* tetragonal CdZnSe2 (P-4m2, No. 115): rev-vdW-DF2 ΔE (vs. R3m phase) -10.14 meV/atom
* β-bismuth monoiodide (C2/m, No. 12), under biaxial strain of +0.5% in the (100) plane: HSE06@PBE calculated band gap 1.06 eV [expt.: BiI (C2/m): band gap = 0.12 eV (at 316 K, by angle-resolved photoemission, on a single crystal)]
* AlB7N8 (Cm), at 1 GPa: PBE+D3(BJ) a 13.71 Å, lattice constant b 2.564 Å, c-axis length 8.875 Å, crystal density 2.423 g/cc, average nearest-neighbor distance 1.460 Å, shortest N–neighbor distance in the first coordination shell 1.387 Å
* monoclinic PdNi3Si4 (Pm, No. 6): MACE-MPA-0 (machine-learned potential) formation energy from the elements -0.50 eV per atom
* hexagonal WMo3O8 (P-6m2, No. 187), uniaxial strain ε = +1% along [1-100]: rev-vdW-DF2 a 2.840 Å, c-axis length 19.96 Å, crystal density 7.195 g/cc, average nearest-neighbor distance 2.039 Å, shortest W–neighbor distance in the first coordination shell 2.048 Å, maximum first-shell bond length around tungsten 2.058 Å
* Pb2Cd4Se3Te3 (P3m1): PBEsol calculated Eg^dir 0.416 eV
* trigonal LaAgOS (lanthanum silver oxysulfide) (P3m1, No. 156), uniaxial strain ε = +3.6% along [1-100]: PBEsol atomic volume 21.5 Å3/atom [expt.: unstrained LaAgOS (P4/nmm): volume = 18.53 Å³/atom (diffraction)]
* rhombohedral Re2Pt2SnSb (R3m, No. 160): PET-OMat-S (machine-learned potential) elastic stiffness constant C11 163.2 GPa, elastic stiffness constant C12 173.7 GPa, elastic stiffness constant C13 126.8 GPa, elastic stiffness constant C33 132.1 GPa, elastic stiffness constant C44 2.47 GPa
* hexagonal WMoS4 (P-6m2, No. 187), under biaxial strain of -3% in the (0001) plane: PBE+D3(BJ) out-of-plane strain normal to (0001) 1.043 %
* Fe2PtNi5 (Pmmm), -2.4% biaxial strain in the (100) plane: EAM (force field) atomic volume 11.1 Å3/atom
* tetragonal HfWC2 (P4/mmm, No. 123): PET-OMAD-S (machine-learned potential) elastic stiffness constant C44 113.0 GPa, Poisson's ratio νH in the Hill approximation 0.281, polycrystalline longitudinal sound velocity 5.843 km/s, transverse acoustic velocity vT in polycrystalline form 3.224 km/s, elastic-constant Debye temperature TD 479.3 K
* NiO8Cl2, sheet, +0.5% biaxial strain in its plane: PBEsol average nearest-neighbor distance 1.511 Å, thickness between the outermost atoms 6.308 Å, shortest Ni–neighbor distance in the first coordination shell 2.031 Å, maximum first-shell bond length around nickel 2.031 Å
* tetragonal MoAs (molybdenum monoarsenide) (I41md, No. 109), fixed TaAs cell: PET-MAD-S 1.6 (machine-learned potential) minimum optical phonon frequency ω_min at the Γ point (imaginary modes negative) 108.4 1/cm
* CaPrV2O6 (Pmn21): PBE+U formation energy from the elements -3.06 eV per atom
* rhombohedral RhAl5 (R-3c, No. 167): PBE near-Fermi-level density of states (DOS, window half-width ≈ 0.4 eV) 0.436 states/eV per atom
* cubic Ba2ZrSnO6 (Fm-3m, No. 225): PBEsol (remark: doubtful) harmonic mean of the directional hole effective masses 1.181 m_0